Compound; Space group; Case; experiment; Functional; Remark; Result
Si2CGe; P-4m2; biaxial ε∥ = +2%, (001) plane; -; DFT (PBE); without LO-TO splitting; highest phonon wavenumber at q = 0 (without LO–TO splitting) 587 1/cm
CdZn3O4; Cm; -; -; vdW-DF2; -; me* 0.10 m_e
NbRe2; I4/mmm; -; -; optB88-vdW; -; bulk elastic modulus 295 GPa
fluorite-type Al2Cu; -; -; -; DFT (PBE); without LO-TO splitting; highest phonon wavenumber at q = 0 (without LO–TO splitting) 273 1/cm
cubic Laves phase ScAl2; -; biaxial ε∥ = +4.5%, (001) plane; -; PET-OMat-S (machine-learned potential); -; volume 19.6 Å³ per atom
SnGeSe2; -; sheet; -; DFT (PBE); -; "unit-cell edge length a 4.108 Å; b-axis length 4.425 Å; mean nearest-neighbor separation 2.626 Å; z_max − z_min of the atomic positions 2.692 Å"
Sb2GeO5; Cmc21; +0.75% shear strain between [100] and [001]; -; DFT (PBEsol); -; "mean nearest-neighbor separation 1.892 Å; minimum distance from O to its nearest neighbors 1.765 Å; maximum first-shell bond length around oxygen 2.321 Å"
MgYAuPb; F-43m; biaxial ε∥ = +2%, (001) plane; -; AM05; doubtful; strain energy Es 3.007 meV atom⁻¹
WMoSb2; P-6m2; biaxial ε∥ = -0.8%, (10-10) plane; -; DFT (PBE); -; "DOS within ~0.2 eV of EF 0.516 states/eV per atom; avg. Fermi velocity vF 4.903 10⁵ m/s; strain energy Es 2.075 meV atom⁻¹; average in-plane normal stress (+ tensile, − compressive) -1.996 GPa"
BaSrIrO4; I4mm; biaxial ε∥ = +1.6%, (001) plane; -; vdW-DF-C09; -; DOS within ~0.2 eV of EF 0.565 states/eV per atom
CoAuTe4; P21/c; -; -; PET-OMat-S (machine-learned potential); -; formation energy -0.11 eV/atom
PbSi3C4; Amm2; -; -; GFN1-xTB (tight binding); -; lowest q = 0 optical phonon frequency ν_opt (minus sign if imaginary) 118.9 1/cm
Ba3Mo2O7; I4/mmm; -3% biaxial strain in the (110) plane; -; PET-OMAD-S (machine-learned potential); -; volume 13.8 Å³ per atom
zinc-blende ZnSe; F-43m; -2.4% uniaxial strain along [110]; unstrained ZnSe (F-43m): volume = 22.76 Å³/atom (diffraction); DFT (PBE); -; volume 23.2 Å³ per atom
EuNiSb; Pnma; -; -; PBE+U; -; max. atomic spin moment ms 6.710 Bohr magnetons
BiSbTe3; -; sheet; -; HSE06@PBE; -; IP 5.15 eV
Pb2TiSnO6; Pmm2; biaxial ε∥ = +1%, (010) plane; -; DFT (PBE); -; "maximum first-shell bond length around oxygen 2.288 Å; strain perpendicular to the (010) plane -0.704 %"
HfTi2VS8; P2; -; -; DFT (PBE); -; "DOS within ~0.4 eV of EF 0.332 states/eV per atom; spin polarization around the Fermi energy 70.67 %; max. atomic spin moment ms 0.959 Bohr magnetons"
beta-quartz silica; -; at p = 4 GPa; SiO2 (P6222) at ambient pressure: volume = 13.23 Å³/atom (diffraction); DFT (PBE); -; volume 13.6 Å³ per atom
LaTaO4; P2/c; +2.25% shear strain between [001] and [010]; -; DFT (PBE); -; "mean nearest-neighbor separation 2.018 Å; minimum distance from Ta to its nearest neighbors 1.886 Å; maximum first-shell bond length around tantalum 2.242 Å"
In3AlN4; Cm; biaxial ε∥ = -0.75%, (001) plane; -; RPBE; -; me* 0.07 m_e
KFeSSe; Cc; biaxial ε∥ = +3.6%, (001) plane; -; DFT (PBEsol); not the ground state; net magnetic moment μ 0.67 μB/atom
WMoS2Se2; Pm; biaxial ε∥ = -4.5%, (001) plane; -; PBE+D3(BJ); doubtful; me* 0.42 m_e
LiAg7; Fm-3m; uniaxial [110] strain of +1.6%, laterally clamped; -; DFT (LDA); -; "mean nearest-neighbor separation 2.814 Å; minimum distance from Ag to its nearest neighbors 2.814 Å; maximum first-shell bond length around silver 2.859 Å"